Simulation summary

DFT-r2SCAN predicts that Sc4SnSiC2 (P-6m2) has a 3d orbital population per Sc atom (occupied states) of 1.7, a 5s orbital population per Sn atom (occupied states) of 1.5, an E_F-referenced center of mass of the occupied Sn 5s partial DOS of -7.04 eV, a 5p orbital population per Sn atom (occupied states) of 2.9, a 3p orbital population per Si atom (occupied states) of 3.0 and an E_F-referenced center of mass of the occupied Si 3p partial DOS of -2.00 eV.
DFT-r2SCAN gives Zn2P3Cl (C2/c, no. 15) a 3d orbital population per Zn atom (occupied states) of 10, a DOS-weighted average of E − E_VBM over occupied Zn 3d states of -6.67 eV, a 3p orbital population per P atom (occupied states) of 3.8, a DOS-weighted average of E − E_VBM over occupied P 3p states of -3.45 eV, a 3p orbital population per Cl atom (occupied states) of 5.7 and a DOS-weighted average of E − E_VBM over occupied Cl 3p states of -3.33 eV.
r²SCAN+rVV10 predicts that Cu2NbSe4 (P-42m, no. 111) has a 3d orbital population per Cu atom (occupied states) of 9.6, an E_F-referenced center of mass of the occupied Cu 3d partial DOS of -2.49 eV, a 4d orbital population per Nb atom (occupied states) of 4.1, a 4p orbital population per Se atom (occupied states) of 4.5 and an E_F-referenced center of mass of the occupied Se 4p partial DOS of -2.71 eV.
r²SCAN+rVV10 gives Rb2Cd3Cl8 (C2/m, no. 12) an n-type DOS effective mass of 0.47 mₑ, an effective DOS N_c (T = 300 K) of 8e+18 cm^-3, a ΔE to next CB of 1.25 eV, a valence-band hole effective mass of 14 mₑ, a valence-band density-of-states effective mass of 11 mₑ and a N_V (300 K) of 9.2e+20 cm^-3.
DFT-r2SCAN gives Mg3Ag2Al7 (R-3m, no. 166) an optical reflectivity R at 450 nm of 80 %, an optical reflectivity R at 550 nm of 79 %, an optical reflectivity R at 633 nm of 77 % and an optical reflectivity R at 650 nm of 77 %.
DFT-HSE06 gives LaAgTe2 (P2/m) a calculated min. direct gap of 1.82 eV, a calculated band gap with SOC of 1.19 eV and a calculated lowest direct bandgap including spin-orbit interaction of 1.64 eV.
r²SCAN+rVV10 gives ZnIn2Se2S2 (C2) a mean atomic volume of 25.2 Å3/atom.
DFT-r2SCAN predicts that antiperovskite Y3InC has an ε″ (interband, 0.5 eV) of 23, an ε″ (interband, 0.75 eV) of 18, an ε″ (interband, 1 eV) of 15, an ε″ (interband, 1.25 eV) of 14, an ε″ (interband, 1.5 eV) of 15 and an ε″ (interband, 2 eV) of 16.
r²SCAN+rVV10 predicts that K2Sc2PuS6 (C2/m, no. 12) has a magnitude of the spin contribution to the plutonium magnetic moment in the presence of SOC of 3.75 μ_B and a net spin magnetisation including spin-orbit coupling of 3.86 μB per formula unit.
DFT-r2SCAN predicts that Zr5GeSb2 (I4/mcm, no. 140) has a magnitude of e²qQ/h at the Sb site of 164 MHz and a maximum antimony nuclear quadrupole resonance (NQR) frequency of 44.3 MHz.
In experiments on TiBO3 (R-3c), the volume is 9.42 Å³/atom (diffraction). r²SCAN+U predicts that titanium borate (TiBO3) (C2/c, no. 15) has a mean atomic volume of 9.5 Å3/atom.
DFT-HSE06 predicts that Ba2ThP2N6 (R-3m, no. 166) has a calculated min. direct gap of 2.77 eV, a calculated band gap with SOC of 2.77 eV and a calculated lowest direct bandgap including spin-orbit interaction of 2.77 eV.
DFT-r2SCAN predicts that Ca3InGa (Cmcm, no. 63) has a stiffness coefficient c44 of 28.2 GPa, a stiffness coefficient c55 of 14.2 GPa and a stiffness coefficient c66 of 27.8 GPa.
DFT-r2SCAN gives Sc2PtAl (Pmm2) a calculated band gap with SOC of 0.00 eV.
r²SCAN+U predicts that ferric arsenate (FeAsO4) (P3121, no. 152) has a bulk modulus B of 25 GPa.
DFT-r2SCAN gives ScHfPt2 (Cmcm, no. 63) an ε″ (interband, 3 eV) of 7.1 and an ε″ (interband, 5 eV) of 14.
r²SCAN+U predicts that Bi2NiZrO6 (P21/c, no. 14) has a mean atomic volume of 12.9 Å3/atom.
DFT-r2SCAN predicts that Bi2MgRhO6 (P21/c) has a net magnetic moment μ of 0.10 μ_B/atom.
DFT-HSE06 predicts that Na2NbSe3 (P-1) has a calculated min. direct gap of 1.26 eV and a calculated band gap with SOC of 1.23 eV.
DFT-r2SCAN predicts that RuGa2 (Fddd) has a mean atomic volume of 14.0 Å3/atom.
r²SCAN+rVV10 predicts that Na2TlYBr6 (R3, no. 146) has a minimum yttrium–bromine bond distance d_min of 2.80 angstrom, a minimum sodium–bromine bond distance d_min of 2.88 angstrom and a minimum thallium–bromine bond distance d_min of 3.18 angstrom.
DFT-HSE06 predicts that KUCl6 (C2, no. 5) has a size of the largest magnetic moment inside any uranium atomic sphere of 1.06 μ_B.
DFT-r2SCAN predicts that CaIr4B4 (P42/nmc, no. 137) has an ε″ (interband, 0.5 eV) of 35, an ε″ (interband, 0.75 eV) of 29, an ε″ (interband, 1 eV) of 21, an ε″ (interband, 1.25 eV) of 19, an ε″ (interband, 1.5 eV) of 24 and an ε″ (interband, 2 eV) of 23.
DFT-r2SCAN gives Ag2CuS2 (Immm, no. 71) an ε″ (interband, 0.5 eV) of 0.02, an ε″ (interband, 0.75 eV) of 0.21, an ε″ (interband, 1 eV) of 4.9, an ε″ (interband, 1.25 eV) of 4.5, an ε″ (interband, 1.5 eV) of 3.9 and an ε″ (interband, 2 eV) of 4.3.
r²SCAN+rVV10 predicts that Rb2PdBi2 (Cmcm, no. 63) has a minimum palladium–bismuth bond distance d_min of 2.75 angstrom, a minimum rubidium–palladium bond distance d_min of 3.32 angstrom and a minimum rubidium–bismuth bond distance d_min of 3.70 angstrom.
DFT-r2SCAN predicts that Pb2MgReO6 (Fm-3m, no. 225) has a real part ε_1 of the complex permittivity for 633 nm light of 6.5 and an imaginary part of the dielectric function at 633 nm of 0.11.
DFT-r2SCAN predicts that TcAuAl2 (P4/mmm, no. 123) has a Tc 4d PDOS at E_F (states/eV/Tc atom) of 0.44, an Au 5d PDOS at E_F (states/eV/Au atom) of 0.033 and an Al 3p PDOS at E_F (states/eV/Al atom) of 0.11.
r²SCAN shifted to the HSE06 gap predicts that NaAg2GaF8 (C2/m, no. 12) has a direct optical absorption onset E_onset at 1 μm⁻¹ of 2.87 eV, a calculated excess of the optical onset over the energy gap of 0.03 eV, a direct optical absorption onset E_onset at 10 μm⁻¹ of 2.98 eV, a linear absorption coefficient (direct transitions, 589 nm) of 0.00 per μm and an ideal solar conversion efficiency of a 0.5 micron thick PV cell without phonon-assisted absorption of 6.1 %.
DFT-r2SCAN gives Ag3Hf2F14 (P-1, no. 2) a net magnetic moment μ of 0.00 μ_B/atom.
DFT-r2SCAN gives Ba2Pd6AlGe (C2/m, no. 12) a ρλ along the worst axis of 35.4 ×10⁻¹⁶ Ω m².
DFT-r2SCAN gives NaGdSiS4 (P21, no. 4) an average Bader volume per Na atom of 10.3 Å^3, an average Bader volume per Gd atom of 16.7 Å^3, an average Bader volume per Si atom of 5.4 Å^3 and an average Bader volume per S atom of 32.0 Å^3.
DFT-r2SCAN gives RhPtIn4 (P4/mmm, no. 123) an absorption cross section per particle volume (C_abs/V) for a small sphere immersed in water, 400 to 700 nm of 26 μm²/μm³ and an absorption cross section per particle volume (C_abs/V) for a small sphere immersed in water, 700 to 1350 nm of 2.6 μm²/μm³.